trigonal MgSiF6 in No. 163 was studied in r2SCAN meta-GGA, where its heat of formation equals -3.59 eV/atom.
Within r2SCAN meta-GGA, monoclinic YCo3Ti2N4 in No. 12 is found to have a heat of formation of -1.06 eV/atom.
Within r2SCAN+rVV10, tetragonal CsVSe2 in No. 122 is found to have a heat of formation of -1.12 eV/atom.
Within r2SCAN meta-GGA, monoclinic AlRhZrO5 in No. 9 is found to have a heat of formation of -2.67 eV/atom.
Within r2SCAN meta-GGA, monoclinic Sr3LaWN5 in No. 14 is found to have a heat of formation of -1.21 eV/atom.
orthorhombic MnNiGe was studied in r2SCAN meta-GGA, where its heat of formation equals -0.32 eV/atom.
triclinic NiTeSe5 in No. 2 was studied in r2SCAN+rVV10, where its heat of formation equals -0.04 eV/atom.
monoclinic In4C3PH11F12 in No. 8 was studied in r2SCAN meta-GGA, where its heat of formation equals -1.51 eV/atom.
triclinic In2SiO3 in No. 1 (no spin) was studied in r2SCAN meta-GGA, where its heat of formation equals -1.97 eV/atom.
triclinic Ba2CuTaTe5 in No. 1 was studied in r2SCAN meta-GGA, where its heat of formation equals -1.05 eV/atom.
Within r2SCAN meta-GGA, Ga2SiN3 in C2/m is found to have a heat of formation of -0.73 eV/atom.
monoclinic Ca2ScNbO6 in No. 14 was studied in r2SCAN meta-GGA, where its heat of formation equals -3.42 eV/atom.
orthorhombic NiPtGeO5 in No. 58 was studied in r2SCAN+U, where its heat of formation equals -1.21 eV/atom.
Within r2SCAN+U, LiNiO2 in I41/amd is found to have a heat of formation of -1.50 eV/atom. Experimentally, LiNiO2 (R-3m) has a formation enthalpy of -593.2 kJ/mol (powder, 298 K, high-temperature oxide melt drop solution calorimetry).
orthorhombic Cs2PbO3 in No. 63 was studied in r2SCAN+rVV10, where its heat of formation equals -1.43 eV/atom.
Hf3TiN5 in P21/m was studied in r2SCAN meta-GGA, where its heat of formation equals -1.87 eV/atom.